1. La3Tm (Pm-3m): r2SCAN, at 300 K with vibrations vibrationally corrected r²SCAN volume at 300 K 35.57 Å³/atom
2. AlNbO3 (Pca2_1): r2SCAN, at 300 K with vibrations vibrationally corrected r²SCAN volume at 300 K 11.01 Å³/atom
3. LaMnAsO6 (P312): r2SCAN, at 300 K with vibrations vibrationally corrected r²SCAN volume at 300 K 12.33 Å³/atom
4. ZrFe5 (F-43m): r2SCAN, at 300 K with vibrations vibrationally corrected r²SCAN volume at 300 K 13.68 Å³/atom
5. CaCuPt2O6 (Cmmm): r2SCAN, at 300 K with vibrations vibrationally corrected r²SCAN volume at 300 K 11.66 Å³/atom
6. Sr6Mg23Bi (Fm-3m): r2SCAN, at 300 K with vibrations vibrationally corrected r²SCAN volume at 300 K 28.96 Å³/atom
7. delafossite CuScO2 (R-3m): r2SCAN, at 300 K with vibrations vibrationally corrected r²SCAN volume at 300 K 12.80 Å³/atom; vs expt.: volume = 12.75 Å³/atom (diffraction)
8. ZnPdO2 (P4_2/mmc): r2SCAN, at 300 K with vibrations vibrationally corrected r²SCAN volume at 300 K 12.32 Å³/atom
9. La6Cu7ScO14 (R-3): r2SCAN, at 300 K with vibrations vibrationally corrected r²SCAN volume at 300 K 17.32 Å³/atom
10. TaNiGe (Pnma): r2SCAN, at 300 K with vibrations vibrationally corrected r²SCAN volume at 300 K 14.10 Å³/atom
11. Cu2Ag6Zn3Si2 (I-43m): r2SCAN, at 300 K with vibrations vibrationally corrected r²SCAN volume at 300 K 15.40 Å³/atom
12. Hf3ZrO8 (I-42m): r2SCAN, at 300 K with vibrations vibrationally corrected r²SCAN volume at 300 K 11.30 Å³/atom
13. HoTm6S8 (Fm-3m): r2SCAN, at 300 K with vibrations vibrationally corrected r²SCAN volume at 300 K 21.26 Å³/atom
14. Cu4Cd2Zn (R-3): r2SCAN, at 300 K with vibrations vibrationally corrected r²SCAN volume at 300 K 14.62 Å³/atom
15. Ge3N4 (P-43m): r2SCAN, at 300 K with vibrations vibrationally corrected r²SCAN volume at 300 K 11.76 Å³/atom